Calculated properties

GFN1-xTB (tight binding) gives As substituting for Ge (site 2 of 2) in 4H-Ge in P63/mmc (1 in 32) a computed ε(lowest unoccupied) − ε(highest occupied) of 0.000 eV. GGA-PBE predicts that a sheet of SnGeSb4Te6Se2 has a valence band maximum below the vacuum level of 4.80 eV. TPSS predicts that the neutral Csᵢ defect in hexagonal CsMgCl₃ (30-atom cell) has a total spin moment per cell of 1 μ_B and a largest atomic spin magnetic moment of 0.131 μ_B. DFT-LDA gives the (11-20) surface of AlCu in R-3m, No. 166 (4.1 Å film) (remark: doubtful) a DOS within ~0.2 eV of E_F of 0.607 states/eV per atom. RPBE gives the neutral Va_{Al} defect (next to 6 Al and 6 Ni) in TiNi₂Al₃ in P-3m1, No. 164 (24-atom cell) a DOS within ~0.4 eV of E_F of 0.761 states/eV per atom. PBEsol+D3(BJ) predicts that the neutral Ga_{Sb} defect (next to 2 Ga and 2 In) in ordered In₀.₆₂₅Ga₀.₂₅Al₀.₁₂₅Sb in Amm2, No. 38 (32-atom cell, from the pure elements) (remark: doubtful: it includes the strain energy of another functional's geometry) has an E_form of 1.32 eV. PET-OMat-S (machine-learned potential) gives the neutral Va_{Se} defect in 2H-MoSSe (24-atom cell, from the pure elements) (remark: doubtful: it includes the strain energy of another functional's geometry) an E_form of 2.58 eV. SevenNet-l3i5 (machine-learned potential) predicts that the neutral Sn_{Pd} defect (next to 3 Ag, 3 Pd and 5 Sn) in Pd₂AgSn₂ in P3m1, No. 156 (30-atom cell, from the pure elements) has an E_form of 1.91 eV. rVV10 gives beta-InSe in P6₃/mmc, No. 194 an atomic volume of 30.9 Å³/atom. RPBE gives the (11-20) surface of SnGe3 in R3m (12.7 Å film, hydrogen-capped) an EA of 4.05 eV. PBE+D3(BJ) predicts that the neutral Sb_{Te} defect (3-fold site) in ordered Sb₂Se₁.₅Te₁.₅ in P-1, No. 2 (30-atom cell) has an average outward movement of the atoms coordinating the defect site of -0.111 angstrom and a largest displacement of a host atom of 0.153 angstrom. HSE06@PBE predicts that the (11-20) surface of Ca₂SbCl in P3m1, No. 156 (6.9 Å film) has a computed direct gap E_g,dir of 1.697 eV. GGA-PBE predicts that the neutral Va_{Ti} defect in WTiSi₂ in Imm2, No. 44 (32-atom cell) has a DOS within ~0.4 eV of E_F of 0.483 states/eV per atom. r²SCAN gives Ga substituting for Zn (site 4 of 6) in Zn6S2SeTe3 in P3m1 (16.7% Ga) a lattice parameter a of 4.179 angstrom, a lattice parameter c of 19.96 angstrom, an average of the 4 shortest interatomic distances from the doping site of 2.536 angstrom and a relative change in volume per atom of 2.640 %. MACE-MPA-0 (machine-learned potential) predicts that ordered BaSi₀.₇₅Ge₀.₂₅O₃ in P1, No. 1 has a transverse wave speed c_T in a polycrystalline solid of 2.517 km s⁻¹ and a θ_D from the mean sound velocity of 324.1 K. PET-OMAD-S (machine-learned potential) predicts that ordered Hf₀.₅Zr₁.₅Ga in Fmm2, No. 42 has a transverse wave speed c_T in a polycrystalline solid of 2.489 km s⁻¹ and a θ_D from the mean sound velocity of 306.7 K. GGA-PBEsol predicts that SnGe₂SeTe₂ in P3m1, No. 156 has a G_Hill of 28.78 GPa, a Young's modulus (Voigt–Reuss–Hill average) of 71.04 GPa, an elastic constant C11 of 100.0 GPa, an elastic constant C12 of 21.71 GPa and an elastic constant C13 of 29.28 GPa. r²SCAN predicts that Li2CuO2 in Immm has a magnetic moment per atom of 0.20 μ_B/atom. In the lab, Li2CuO2 (Immm) shows a saturation moment per atom of 0.198 μB (single crystal, in a saturating field, 1.45 K, pulsed-field magnetization to 60 T). GGA-PBEsol predicts that a film, in (10-10) orientation, of NbMo₂ (about 12 Å thick ({211} on the underlying cubic axes)) has a lattice parameter a of 2.768 angstrom, a lattice parameter b of 4.468 angstrom, an average nearest-neighbor distance ⟨d_NN⟩ of 2.614 angstrom and a height difference Δz between the highest and lowest atoms of 9.927 angstrom. r²SCAN+D3(BJ) predicts that TaMoS₂Se₂ in P-6m2, No. 187 has a lattice parameter a of 3.312 angstrom and a lattice parameter c of 12.58 angstrom. GGA-PBEsol predicts that ordered Hf₀.₅Ti₀.₅O₂ in P2₁, No. 4 has a computed direct gap E_g,dir of 2.765 eV. r²SCAN predicts that Zn substituting for Al (site 2 of 4) in Nb3Al8 in C2/m (1 in 24) (remark: doubtful: it includes the strain energy of another functional's geometry) has an energy of substitution of 0.42 eV. GGA-PBE predicts that an isolated sheet of VCrBr₃Cl₃ has a magnetic moment per atom of 0.62 μ_B/atom. DFT-LDA predicts that the neutral Va_{Te} defect in ordered ZrS₁.₅Te₀.₅ in P3m1, No. 156 (24-atom cell) has a DOS within ~0.4 eV of E_F of 0.465 states/eV per atom. DFT-LDA predicts that the (010) surface of Mo₄Ag in Fmmm, No. 69 (8.8 Å film) (remark: doubtful: it includes the strain energy of another functional's geometry) has a specific surface energy of 2.69 J m⁻². AM05 gives the neutral Va_{O} defect (next to 1 W) in ordered W₀.₅Mo₀.₅O₃ in P4mm, No. 99 (32-atom cell) a largest atomic spin magnetic moment of 0.005 μ_B. r²SCAN predicts that the neutral Va_{Mg} defect in normal spinel Mg₂TiO₄ in Fd-3m, No. 227 (28-atom cell, from the pure elements) (remark: doubtful: it includes the strain energy of another functional's geometry) has an E_form of 9.55 eV. PW91 gives the (11-20) surface of CdZnTe2 in P3m1 (9.0 Å film) (remark: doubtful: it includes the strain energy of another functional's geometry) a specific surface energy of 0.16 J m⁻². SCAN predicts that the (001) surface of zincospiroffite (Zn₂Te₃O₈) (5.8 Å film) has a valence band maximum below the vacuum level of 6.12 eV. revPBE predicts that CsTlPb₂Br₆ in Pmn2₁, No. 31 has an electron band mass of 0.59 m0. GGA-PBEsol gives TiIn in Imma a formation energy of -0.15 eV/atom. r²SCAN predicts that the (110) surface of Nb2Cr2CN in P4mm (4.3 Å film) (remark: doubtful) has a DOS within ~0.2 eV of E_F of 0.497 states/eV per atom.